First-principles data

* LiMo<sub>3</sub>Te<sub>3</sub>I [P-1, no. 2], no spin: r²SCAN+D4 average volume per atom 24.4 A^3/atom
* OsIr<sub>3</sub>PtBe<sub>3</sub> [P4mm, no. 99]: PBEsol average volume per atom 11.6 A^3/atom
* KCdI [P4/nmm, no. 129]: HSE06 average volume per atom 56.2 A^3/atom
* V<sub>2</sub>BeBP [P-6m2, no. 187]: r2SCAN average volume per atom 10.4 A^3/atom
* GaSe [P-6m2, no. 187]: rev-vdW-DF2 average volume per atom 25.0 A^3/atom; vs measured: volume 24.14 Å³/atom (diffraction)
* YRuH<sub>3</sub> [Cmcm, no. 63]: PBEsol average volume per atom 9.7 A^3/atom
* ordered Ta<sub>0.5</sub>Nb<sub>0.5</sub>S<sub>3</sub> [Pm, no. 6]: PBE average volume per atom 20.0 A^3/atom
* Sr<sub>2</sub>Pd<sub>3</sub>Pt [R-3m, no. 166]: r2SCAN average volume per atom 20.1 A^3/atom
* CoSbS [P2<sub>1</sub>3, no. 198]: r2SCAN average volume per atom 16.5 A^3/atom; vs measured: CoSbS (Pmn21): volume 17.15 Å³/atom (diffraction)
* Rb2(OH)Br [P21/m]: r²SCAN+rVV10 average volume per atom 25.5 A^3/atom
* NH<sub>4</sub>InBr<sub>2</sub> [Pmm2, no. 25]: r²SCAN+rVV10 average volume per atom 15.8 A^3/atom
* CrP<sub>2</sub> [Pnnm, no. 58]: r²SCAN+rVV10 average volume per atom 15.0 A^3/atom
* YPtSi [Pnma]: r2SCAN average volume per atom 18.6 A^3/atom
* Sc<sub>2</sub>PdAu [Fm-3m, no. 225]: r2SCAN average volume per atom 18.6 A^3/atom
* β-CuSe: r²SCAN+rVV10 average volume per atom 19.3 A^3/atom; vs measured: CuSe (P63/mmc): volume 19.31 Å³/atom (diffraction)
* marcasite-type OsP2 [Pnnm]: r2SCAN average volume per atom 14.8 A^3/atom; vs measured: volume 14.45 Å³/atom (120 K, diffraction)
* BiTaS<sub>2</sub> [P-6m2, no. 187]: r²SCAN+rVV10 average volume per atom 21.5 A^3/atom
* chalcopyrite AgInS2 [I-42d]: r²SCAN+rVV10 average volume per atom 24.2 A^3/atom; vs measured: volume 24.16 Å³/atom (diffraction)
* IrBeSi [F-43m]: r2SCAN average volume per atom 13.9 A^3/atom
* Ge2Sb2Se5 [P-3m1]: optB86b-vdW average volume per atom 25.3 A^3/atom
* Sc3CuC [R-3c]: r²SCAN+rVV10 average volume per atom 17.3 A^3/atom
* Ag<sub>3</sub>VO<sub>4</sub> [R3c, no. 161]: r2SCAN average volume per atom 14.3 A^3/atom; vs measured: Ag3VO4 (C2/c): volume 14.55 Å³/atom (153 K, diffraction)
* Ti<sub>2</sub>Cu [I4/mcm, no. 140]: r²SCAN+rVV10 average volume per atom 15.4 A^3/atom
* CaMgPH [P3m1, no. 156]: r2SCAN average volume per atom 18.9 A^3/atom
* Zn<sub>2</sub>InGaO<sub>5</sub> [P6<sub>3</sub>/mmc, no. 194]: HSE06 average volume per atom 11.8 A^3/atom
* BaSrCd<sub>2</sub>S<sub>4</sub> [Pmc2<sub>1</sub>, no. 26]: r2SCAN average volume per atom 25.8 A^3/atom
* FeRh<sub>4</sub>Ir [P4/mmm, no. 123]: r2SCAN average volume per atom 13.6 A^3/atom
* Mg2Cu3Zn [R-3m]: r2SCAN average volume per atom 14.4 A^3/atom
* Li<sub>7</sub>PbSi<sub>2</sub> [Cmmm, no. 65]: r2SCAN average volume per atom 15.8 A^3/atom
* BaGeN<sub>2</sub> [Cmce, no. 64]: r2SCAN average volume per atom 16.6 A^3/atom
* PbBi<sub>2</sub>Po<sub>2</sub> [P-3m1, no. 164]: r²SCAN+rVV10 average volume per atom 36.1 A^3/atom
* Cs<sub>2</sub>P<sub>2</sub>S<sub>6</sub> [Immm, no. 71]: r²SCAN+rVV10 average volume per atom 29.4 A^3/atom